First-principles data

r2SCAN meta-GGA predicts that LiBa4Bi3O12 in Im-3m (-2% uniaxial strain along [111]) has an atomic volume of 15 A^3/atom.

PET-MAD-S 1.6 (machine-learned potential) gives tetragonal SnInMgSb in P4mm (under uniaxial strain of -0.75% in the [001] direction) an atomic volume of 25 A^3/atom.

GGA-PBEsol predicts that MgZnBiSbN4 in Pc (-1% biaxial strain in the (001) plane) has an atomic volume of 15 A^3/atom.

r2SCAN meta-GGA predicts that Be2Zn2STe3 in R3m has an atomic volume of 23 A^3/atom.

r2SCAN meta-GGA predicts that rhombohedral InSc2N in R-3m has an atomic volume of 17 A^3/atom.

In experiments on unstrained CrSi (P213), the volume is 12.33 Å³/atom (diffraction). r2SCAN meta-GGA predicts that monoclinic CrSi in P2_1/c (under uniaxial strain of -3% in the [100] direction) has an atomic volume of 12 A^3/atom.

optB88-vdW predicts that orthorhombic InRe5 in Cmmm has an atomic volume of 16 A^3/atom.

r2SCAN meta-GGA predicts that tetragonal Sn6CoLa in P4/mmm (at p = 1.5 GPa) has an atomic volume of 26 A^3/atom.